Calculated properties

Compound & Symmetry & System & experiment & Method & Remark & Result \\
\hline
Ge1 Li2 S4 Sr1 & I-42m, no. 121 & Al_Ge center, +0.8% biaxial strain in the (001) plane, 1/4 doping & undoped Ge1 Li2 S4 Sr1 (I-42m): optical gap = 3.75 eV (at an unstated temperature, from the absorption edge) & LDA & - & theoretical maximum gap around the Fermi energy 2.040 eV; theoretical gap between the highest occupied and lowest unoccupied levels 0.000 eV \\
ordered Ge1.5Si1.5N4 & Pm, no. 6 & - & - & HSE06@PBE & - & theoretical maximum gap around the Fermi energy 4.885 eV; theoretical gap between the highest occupied and lowest unoccupied levels 4.885 eV \\
spinel Si3N4 & - & neutral V_Si center (4-fold site), 28 atoms per supercell & undoped Si3N4 (γ, spinel, Fd-3m): band gap = 5.05 eV (direct) & PBE & doubtful: the cell, or its vacuum, may be too small for this result & theoretical maximum gap around the Fermi energy 2.130 eV; theoretical gap between the highest occupied and lowest unoccupied levels 0.616 eV \\
ordered YTa0.5Nb0.5O4 & C2, no. 5 & neutral Nb_Y center (site 2 of 2), 24 atoms per supercell & - & r2SCAN & - & theoretical maximum gap around the Fermi energy 2.790 eV; theoretical gap between the highest occupied and lowest unoccupied levels 0.371 eV \\
Ge5SiN8 & I-4 & - & - & HSE06@PBE & - & theoretical maximum gap around the Fermi energy 3.978 eV; theoretical gap between the highest occupied and lowest unoccupied levels 3.978 eV \\
Mg2Zn3O5 & R3m & - & Zn0.6Mg0.4O (alloy, wurtzite, P63mc): optical gap = 4.35 eV (film, 298 K, approximate, excitonic absorption edge, barrier layers, optical transmittance) & PBEsol+D3(BJ) & - & theoretical maximum gap around the Fermi energy 1.357 eV; theoretical gap between the highest occupied and lowest unoccupied levels 1.357 eV \\
ordered W0.5Mo0.5Se1.5Te0.5 & P3m1, no. 156 & neutral Te_Se center (site 3 of 3), 24 atoms per supercell & - & HSE06@PBE & - & theoretical maximum gap around the Fermi energy 1.008 eV; theoretical gap between the highest occupied and lowest unoccupied levels 1.008 eV \\
C1 Hf1 & P63mc, no. 186 & N_C center (site 1 of 2), 6.25% N substitution & - & PBE & - & theoretical maximum gap around the Fermi energy 0.770 eV; theoretical gap between the highest occupied and lowest unoccupied levels 0.000 eV \\
Cl1 Li1 & R-3m, no. 166 & Cd_Li center, +1% biaxial strain in the (111) plane, 1/16 doping & undoped Cl1 Li1 (rock salt, Fm-3m): band gap = 9.4 eV (mostly low-temperature values) & WC & doubtful: a missing or small moment may come from starting with too little spin, or none & theoretical maximum gap around the Fermi energy 4.051 eV; theoretical gap between the highest occupied and lowest unoccupied levels 0.000 eV \\
ordered Ga0.25Sc0.75N & Pmmm, no. 47 & neutral Sc_Ga center, 32 atoms per supercell & - & AM05 & - & theoretical maximum gap around the Fermi energy 0.280 eV; theoretical gap between the highest occupied and lowest unoccupied levels 0.280 eV \\
Mg1 O3 Zn2 & P3m1, no. 156 & Li_Mg center (site 1 of 2), substitution level 1/6 & Mg1 O3 Zn2 (alloy, P63mc): band gap = 3.99 eV (film, optical transmission) & PBE0 & - & theoretical maximum gap around the Fermi energy 3.086 eV; theoretical gap between the highest occupied and lowest unoccupied levels 0.000 eV \\
ordered Hf0.25Zr0.5Ti0.25O2 & C222, no. 21 & - & - & HSE06 & - & theoretical maximum gap around the Fermi energy 4.619 eV; theoretical gap between the highest occupied and lowest unoccupied levels 4.619 eV \\
Co1 O3 Zn1 & R-3, no. 148 & neutral O_i center, 40 atoms per supercell & - & SCAN & - & theoretical maximum gap around the Fermi energy 1.016 eV; theoretical gap between the highest occupied and lowest unoccupied levels 0.000 eV \\
stishovite (SiO2) & P42/mnm & - & optical gap = 8.75 eV (single crystal, 290 K, optical absorption threshold) & PBE & - & theoretical maximum gap around the Fermi energy 5.608 eV; theoretical gap between the highest occupied and lowest unoccupied levels 5.608 eV \\
Ge3 Si5 Sn4 & Cm, no. 8 & neutral Ge_Si center (site 2 of 5), 36 atoms per supercell & - & PBE0 & - & theoretical maximum gap around the Fermi energy 1.318 eV \\
Al3 C3 Sc1 & P63/mmc, no. 194 & neutral V_Sc center, 56 atoms per supercell & - & r2SCAN & - & theoretical maximum gap around the Fermi energy 0.489 eV; theoretical gap between the highest occupied and lowest unoccupied levels 0.000 eV \\